{"formula": "4H-BaMnO3", "sg": "P63/mmc", "xc": "BLYP", "remark": "not the ground state", "calculated widest band gap in the vicinity of the Fermi level [eV]": 0.290, "calculated highest occupied to lowest unoccupied eigenvalue gap [eV]": 0.290}
{"formula": "BaSrZrPbO₆", "sg": "P4₂/mmc, No. 131", "xc": "DFT-PBEsol", "calculated energy gap [eV]": 1.7}
{"formula": "CaZn₃F₈", "sg": "Pm3̄m, No. 221", "xc": "rSCAN", "electron effective mass [m₀]": 0.45}
{"formula": "HfSeTe", "sg": "P3m1, No. 156", "case": "nanosheet, 1 layer", "xc": "MS2", "remark": "doubtful: it includes the strain energy of another functional's geometry", "ΔE_f [eV/atom]": -1.1}
{"formula": "HfZrTi₂O₈", "sg": "P4̄m2, No. 115", "xc": "r²SCAN+D3(BJ)-ATM", "ε_∞ (isotropic average)": 6.168}
{"formula": "elpasolite Rb₂KCrF₆(110) surface", "case": "12.7 Å film", "xc": "DFT-PBE", "surface energy σ [J/m²]": 0.3}
{"formula": "In₂Sb₂SeTe₅", "sg": "Cm, No. 8", "case": "Bi_Te center (site 4 of 5), 20% Bi", "xc": "PBE+D3", "average DOS within approximately ±0.4 eV of the Fermi level [states/eV per atom]": 0.367}
{"formula": "PtPdSe2S2", "sg": "P21/c", "case": "(001) surface, 5.6 Å film", "xc": "DFT (LDA)", "calculated smallest valence-to-conduction band gap at the same k-point [eV]": 0.999}
{"formula": "Si2CGe", "sg": "P3m1", "case": "neutral C vacancy (site 1 of 2), 32-atom cell", "xc": "DFT (LDA)", "average DOS within approximately ±0.4 eV of the Fermi level [states/eV per atom]": 0.172}
{"formula": "Ta₂NbN₃", "sg": "P6̄, No. 174", "xc": "DFT-PBE", "remark": "doubtful: it includes the strain energy of another functional's geometry", "ΔE_f [eV/atom]": -1.3}
{"formula": "PbSnSe₂(100) surface", "sg": "P4/nmm, No. 129", "case": "8.7 Å film", "xc": "PBE0@PBE", "calculated smallest valence-to-conduction band gap at the same k-point [eV]": 1.965}
{"formula": "Ni", "case": "(0001)-oriented film, about 8 Å thick, with Cu for the outermost Ni", "xc": "DFT-PBE", "net magnetization [μ_B/atom]": 0.2}
{"formula": "AlB₂(101̄1) surface", "sg": "P6/mmm, No. 191", "case": "12.2 Å film", "xc": "RPBE", "average DOS within approximately ±0.2 eV of the Fermi level [states/eV per atom]": 0.108}
{"formula": "monoclinic WO₃", "sg": "P2₁/c, No. 14", "xc": "DFT-HSE06", "calculated widest band gap in the vicinity of the Fermi level [eV]": 2.391, "calculated highest occupied to lowest unoccupied eigenvalue gap [eV]": 2.391, "measured": "band gap 2.7 eV (indirect)"}
{"formula": "CoNi₃Si₈", "sg": "Pmmm, No. 47", "case": "neutral Vac_Ni center (site 1 of 2), 24-atom cell", "xc": "DFT-PBEsol", "average DOS within approximately ±0.4 eV of the Fermi level [states/eV per atom]": 0.257}
{"formula": "NiCuAl₂", "sg": "P4/mmm, No. 123", "xc": "DFT-PBE", "volume [Å³ per atom]": 13}
{"formula": "Cu₂GaBi(112̄0) surface", "sg": "P6̄m2, No. 187", "case": "4.1 Å film", "xc": "SevenNet-l3i5 (machine-learned potential)", "surface energy σ [J/m²]": 0.4}
{"formula": "In4TeSSe2", "sg": "Cm", "case": "sheet, 2 layers", "xc": "PBE+D4", "harmonic average of the effective mass of holes over crystal directions [m₀]": 2.555}
{"formula": "CoGa₂O₄", "sg": "I4₁/amd, No. 141", "xc": "DFT (LDA)", "maximum atom-resolved spin moment [μ_B]": 2.607}
{"formula": "MgCd3Se2Te2", "sg": "P3m1", "xc": "DFT-PBEsol", "electron effective mass [m₀]": 0.06}
{"formula": "TiWO₄(100) surface", "sg": "I4̄m2, No. 119", "case": "5.8 Å film", "xc": "DFT-r2SCAN", "surface energy σ [J/m²]": 1.4}
{"formula": "TiCoGe₂Si₂", "sg": "R3m, No. 160", "case": "neutral Tiᵢ center, 24-atom cell, from the pure elements", "xc": "MS2", "remark": "doubtful: it includes the strain energy of another functional's geometry", "defect formation energy [eV]": 0.3}
{"formula": "Rb2AgSb", "sg": "Cmcm", "case": "Mg substituting for Ag, 25% Mg", "xc": "DFT-HSE06", "calculated widest band gap in the vicinity of the Fermi level [eV]": 1.471, "calculated highest occupied to lowest unoccupied eigenvalue gap [eV]": 0.000}
{"formula": "BiSbSe2Te", "case": "sheet", "xc": "optB86b-vdW", "CBM depth below vacuum [eV]": 5.0}
{"formula": "InBi(001) surface", "sg": "P4/nmm, No. 129", "case": "4.9 Å film", "xc": "DFT-PBEsol", "vacuum work function [eV]": 4.5}
{"formula": "InAl₅Sb₆", "sg": "P2, No. 3", "case": "Zn_Al center (site 3 of 3), 1 in 10", "xc": "DFT-PBEsol", "a-axis lattice constant [angstrom]": 6.224, "b [angstrom]": 6.188, "c lattice constant [angstrom]": 9.831, "average bond length at the dopant site (4 nearest neighbors) [angstrom]": 2.623, "change in cell volume per atom [%]": -0.672}
{"formula": "LaPt3Ga2", "sg": "P6/mmm", "case": "Al substituting for Ga, 16.7% Al", "xc": "DFT-PBEsol", "remark": "doubtful", "average DOS within approximately ±0.4 eV of the Fermi level [states/eV per atom]": 0.398}
{"formula": "α-Sn(110) surface", "case": "14.1 Å film, hydrogen-capped", "xc": "WC", "ionization energy [eV]": 4.4}
{"formula": "antifluorite Mg₂Sn(111) surface", "sg": "Fm3̄m, No. 225", "case": "7.9 Å film", "xc": "r²SCAN+rVV10", "CBM depth below vacuum [eV]": 2.9}
{"formula": "BC8 Si(001) surface", "case": "13.3 Å film, hydrogen-capped", "xc": "DFT-PBE", "remark": "doubtful: the gap is so narrow that the bands may be crossed or inverted", "calculated energy gap [eV]": 0.1, "measured": "bulk Si (Ia-3): band gap 0.03 eV (far-infrared transmission)"}
{"formula": "ordered In₀.₅Al₀.₅N(112̄0) surface", "sg": "R3̄m, No. 166", "case": "4.6 Å film", "xc": "DFT-PBEsol", "surface energy σ [J/m²]": 2.2}
{"formula": "Bi₂InSbTe₃Se₃", "case": "neutral Sb_Bi center (next to 4 Se and 2 Te) in a sheet, 20-atom cell, from the pure elements", "xc": "r²SCAN+D3(BJ)", "remark": "doubtful: it includes the strain energy of another functional's geometry", "defect formation energy [eV]": 0.4}